Task: estimate the DSH result for AgZn2AlS4 (I-42m) (lattice parameters set to NaZn2AlS4 values).
Answer: calculated E_g 3.54 eV

Task: estimate the PBEsol0 result for BaRaPd2O6 (P3m1).
Answer: calculated E_g 4.08 eV

Q: What does WC give for B2PSb (R3m) (under uniaxial strain of +1.5% in the [0001] direction, other dimensions fixed)?
A: The calculated E_g is 0.21 eV.

Q: What does hybrid DFT (HSE06) give for La2NiTe (R-3m) (lattice parameters set to La2PtTe values)?
A: The calculated E_g is 0.00 eV.

Q: What does DD-r2SCANH give for Ba2Ga2Al2Se3S5 (P1)?
A: The calculated E_g is 4.18 eV.

Q: What does TPSSh give for LuScO2S (P4mm) (lattice parameters set to LaScO2S values)?
A: The calculated E_g is 3.74 eV.

When unstrained ZnAs (Pbca) is measured, the band gap is 0.9 eV (diffuse reflectance).
Task: estimate the SOGGA result for orthorhombic ZnAs (-1.6% [010] uniaxial strain).
Answer: calculated E_g 0.20 eV

Q: What does B1WC give for PbAl2ZrO6 (P-3m1)?
A: The calculated E_g is 1.88 eV.

Q: What does MS1 give for Hf2TeSe3 (Cm) (remark: doubtful: the gap is so narrow that the bands may be crossed or inverted)?
A: The calculated E_g is 0.07 eV.

Q: What does DFT (r2SCAN) give for Al5As2Sb3 (R3m)?
A: The calculated E_g is 1.00 eV.

Experimentally, BeO (wurtzite, P63mc) has a band gap of 10.6 eV.
Q: What does LDA (VWN) give for BeO (I4/m)?
A: The calculated E_g is 6.44 eV.

Q: What does hybrid DFT (HSE06) give for MgHfZrAg (P4mm)?
A: The calculated E_g is 0.00 eV.

Task: estimate the rVV10 result for LaZnGa3 (I4mm).
Answer: calculated E_g 0.00 eV

As measured, Mg0.5Zn0.5O (alloy) has a band gap of 4.5 eV (film).
Task: estimate the DSH result for ordered Mg0.5Zn0.5O (P-4m2) (under 3 GPa).
Answer: calculated E_g 5.20 eV

Task: estimate the vdW-DF2 result for SrRuTeO6 (P312) (under 20 GPa).
Answer: calculated E_g 0.00 eV

Q: What does SCAN give for vacancy-ordered double perovskite Rb2PdBr6?
A: The calculated E_g is 0.75 eV.

In experiments on unstrained ZnS (2H, P63mc), the band gap is 3.91 eV (2 K, gap at Gamma).
Q: What does DFT-PBEsol give for wurtzite ZnS (biaxially strained by +1% in the (10-10) plane)?
A: The calculated E_g is 2.04 eV.

Task: estimate the evGW@r2SCAN result for Sc2Se2Te (Immm) (biaxially strained by +1.5% in the (100) plane).
Answer: calculated E_g 2.23 eV

Q: What does HISS give for KNaC2N2 (Pmc2_1)?
A: The calculated E_g is 7.88 eV.

Experimentally, ZnTe (phase not stated) at ambient pressure has a band gap of 2.26 eV (300 K, direct; zincblende and wurtzite not distinguished).
Q: What does evGW0@r2SCAN give for ZnTe (P6_3mc) (under 4 GPa)?
A: The calculated E_g is 2.95 eV.

Task: estimate the DFT (LDA) result for SrMgPt2Al (I-4m2) (lattice parameters set to CaMgPt2Al values).
Answer: calculated E_g 0.00 eV

Task: estimate the hybrid DFT (HSE06) result for ZrRuFeSn (F-43m) (+1.6% [110] uniaxial strain).
Answer: calculated E_g 1.15 eV

Q: What does WC give for Ca3Al (Pm-3m)?
A: The calculated E_g is 0.00 eV.

Task: estimate the WC result for AuPt2 (P-3m1).
Answer: calculated E_g 0.00 eV